First-principles data

[r2SCAN meta-GGA] Zr2ScNaN4 (R-3m): volume = 13 Å³ per atom
[r2SCAN meta-GGA] PdCu2Cs4S6 (C2/m): volume = 32 Å³ per atom
[r2SCAN meta-GGA] CdTiO3 (R3c): volume = 11 Å³ per atom [expt.: CdTiO3 (Pna21): volume 11.03 Å³/atom (diffraction)]
[DFT (PBE)] NiSbTe (P3m1): volume = 23 Å³ per atom